1. H₆PdRb₂ in Fm-3m, -1.6% [110] uniaxial strain: DFT-PBEsol (remark: without LO-TO splitting) highest zone-center phonon 1952 cm⁻¹
2. cubic SiV₃, +1.6% [111] uniaxial strain: rMS-RPBEl volume 13.0 Å³ per atom; vs measured: unstrained SiV3 (Pm-3n): volume = 13.24 Å³/atom (diffraction)
3. NNbTa in P31m: PBEsol+SOC calculated band gap 0.00 eV
4. Y4In3GaSe2 in Pm, +2.4% uniaxial strain along [010], other dimensions held: DFT-PBEsol (remark: without LO-TO splitting) highest zone-center phonon 220 cm⁻¹